DFT results

Compound & Space group & Theory & Shear modulus [GPa] & Young's modulus [GPa] & Poisson ratio & Density [g/cm³] & Hydrostatic bulk modulus [GPa] & Universal anisotropy index & measured \\
\hline
Sr$_3$Rh$_2$Cu & R$\bar{3}$c, no. 167 & DFT-r2SCAN & 22.1 & 57.7 & 0.30 & 5.49 & 47.7 & 0.44 & - \\
V$_5$Zn$_2$C$_3$ & R$\bar{3}$m, no. 166 & DFT-r2SCAN & 127 & 310 & 0.22 & 6.21 & 186 & 0.11 & - \\
WMo6 & I4/mmm & DFT-r2SCAN & 131 & 341 & 0.30 & 11.5 & 280 & 0.20 & - \\
Ca$_2$ZrTiGe$_2$O$_{10}$ & P$\bar{1}$, no. 2 & DFT-r2SCAN & 63.2 & 161 & 0.27 & 4.31 & 112 & 0.94 & - \\
Sr$_6$IrPd & C2/m, no. 12 & r²SCAN+rVV10 & 11.3 & 28.1 & 0.25 & 4.11 & 17.8 & 0.50 & - \\
nickel niobate (NiNb$_2$O$_6$) & P1, no. 1 & r²SCAN+U & 75.4 & 196 & 0.30 & 5.53 & 159 & 0.84 & - \\
ZrMnPd6 & P4/mmm & DFT-r2SCAN & 63.7 & 170 & 0.33 & 10.5 & 169 & 1.3 & - \\
Ba$_2$MnUO$_6$ & Fm$\bar{3}$m, no. 225 & r²SCAN+U & 55.3 & 143 & 0.29 & 7.22 & 115 & 0.04 & - \\
AgZnF4 & P21/c & DFT-r2SCAN & 23.6 & 65.0 & 0.37 & 5.36 & 81.8 & 3.5 & - \\
Ca$_2$Mn$_3$O$_8$ & C2/m, no. 12 & r²SCAN+U & 64.9 & 169 & 0.30 & 4.13 & 143 & 0.68 & bulk modulus = 130 GPa (monoclinic layered, 120 K, high-pressure neutron powder diffraction) \\
CrGeIrO$_6$ & P4$_2$nm, no. 102 & r²SCAN+U & 127 & 326 & 0.28 & 7.65 & 248 & 1.6 & - \\
Sc10Sn3Bi3 & P-62m & DFT-r2SCAN & 46.5 & 115 & 0.24 & 6.23 & 72.1 & 0.07 & - \\
Y$_2$ScGaN & P4/mmm, no. 123 & DFT-r2SCAN & 75.3 & 181 & 0.20 & 5.15 & 101 & 0.09 & - \\
NdNiIn$_4$ & Cmcm, no. 63 & DFT-r2SCAN & 35.4 & 91.8 & 0.30 & 8.18 & 74.8 & 0.39 & - \\
Tm$_3$Ir & Pnma, no. 62 & DFT-r2SCAN & 27.2 & 72.4 & 0.33 & 11.5 & 71.2 & 0.58 & - \\
Pd$_4$PtBi$_2$ & C2/m, no. 12 & DFT-r2SCAN & 28.9 & 80.6 & 0.39 & 13.1 & 127 & 1.3 & - \\
HoMn$_2$O$_5$ & Pbam, no. 55 & r²SCAN+U & 92.8 & 238 & 0.28 & 6.80 & 173 & 0.36 & density = 6.69 g/cm³ (X-ray) \\
C$_{10}$H$_{10}$CaO$_8$S$_2$ & P$\bar{1}$, no. 2 & r²SCAN+rVV10 & 7.1 & 19.6 & 0.38 & 1.80 & 24.0 & 4.1 & - \\
Ti$_3$Ni & Pm$\bar{3}$n, no. 223 & DFT-r2SCAN & 39.5 & 108 & 0.37 & 5.62 & 139 & 1.2 & - \\
Ca2FeNi3P4 & P-4m2 & DFT-r2SCAN & 58.3 & 149 & 0.28 & 4.97 & 114 & 0.15 & - \\
thallium bromide (TlBr) & Cmcm, no. 63 & r²SCAN+rVV10 & 8.4 & 22.4 & 0.33 & 7.22 & 22.3 & 3.2 & TlBr (CsCl type, Pm-3m): Poisson's ratio = 0.323 (single crystal, 298 K, Hill average of single-crystal constants, ultrasonic pulse), density = 7.56 g/cm³; TlBr (Pm-3m): shear modulus = 8.8 GPa, Young's modulus = 24 GPa, bulk modulus = 22.4 GPa \\
Pd$_7$InBi$_2$ & I4/mmm, no. 139 & DFT-r2SCAN & 38.5 & 105 & 0.36 & 11.3 & 126 & 1.2 & - \\
Ti$_4$GeSi$_7$ & P$\bar{1}$, no. 2 & DFT-r2SCAN & 110 & 259 & 0.17 & 4.42 & 128 & 0.28 & - \\
La$_2$Rh$_2$Ir$_3$B$_4$ & Fmmm, no. 69 & DFT-r2SCAN & 106 & 272 & 0.28 & 11.6 & 207 & 0.15 & - \\